PBEsol gives CoCrFeGa in F$\bar{4}$3m a calculated band gap of 0.0 eV.
BLYP predicts that a neutral Br vacancy defect in Br$_{6}$CdSbTl in P312 (27-atom cell, chemical potentials of the pure elements) (remark: doubtful: it includes the strain energy of another functional's geometry) has a formation energy of 2.1 eV.
HSE06 predicts that Cd$_{5}$HgSe$_{4}$Te$_{2}$ in P3m1 has a calculated widest gap near the Fermi level of 0.562 eV and a calculated gap between filled and empty levels of 0.562 eV.
mBJ gives a substitutional Au impurity at the Nb site in LiNbO$_{2}$ in P6$_{3}$/mmc (1-in-8 replacement) a net spin moment of the cell of 2 μB and a largest spin moment on one atom of 0.418 μB.
r2SCAN predicts that a neutral Nb-on-Zn antisite in Nb2Rh9Zn in P4/mmm (48-atom cell) has a density of states within about 0.4 eV of the Fermi level of 0.742 states/eV per atom.
r²SCAN+D3(BJ) gives W substituting for Nb in La3NbO7 in C2221 (1 in 4) a substitution energy of 2.9 eV.
r2SCAN gives CScY$_{2}$ in C2/c a transverse speed of sound in a polycrystal of 2.852 km/s and an elastic Debye temperature of 328.8 K.
r2SCAN gives Pd$_{7}$SnTe$_{8}$ in Cm (two widely spaced dopants) (remark: doubtful) an interaction energy of the pair (negative for attraction) of 0.085 eV.
PBEsol+DMFT predicts that a neutral interstitial H atom in F$_{6}$LiPdRb in P312 (27-atom host supercell) has a largest lasting moment of a d shell in the paramagnet of 0.898 μB and a largest instantaneous moment of a d shell of 1.169 μB.
r2SCAN gives C$_{3}$CoP$_{3}$Sr$_{3}$ in P6$_{3}$/m an electron effective mass of 0.57 electron masses.
AK13 gives triclinic CuO$_{4}$W in P$\bar{1}$ (remark: not the ground state) a largest spin moment on one atom of 0.672 μB. Experiment gives it an ordered moment of 0.67 μB (triclinic cuproscheelite, for Cu).
r²SCAN+rVV10 predicts that SnWMoS6 in Cm has a calculated band gap of 0.5 eV.
LDA predicts that a (001)-oriented surface of BaPdZn$_{2}$ in Cmcm (3.8 Å thick film) has a calculated band gap of 0.0 eV.
HSE06 gives a substitutional Pt impurity at the Ir site in IrMgP in P2$_{1}$/c (25% Pt doping) a density of states within about 0.4 eV of the Fermi level of 0.185 states/eV per atom.
PET-OMat-S (machine-learned potential) gives a substitutional Pb impurity at the Sn site in Bi$_{2}$SnZn in I$\bar{4}$2d (1-in-8 replacement) a substitution energy of 0.2 eV.
PBEsol+D3(BJ) predicts that a nanosheet of In$_{2}$S$_{2}$Se has an ionization energy of 6.5 eV.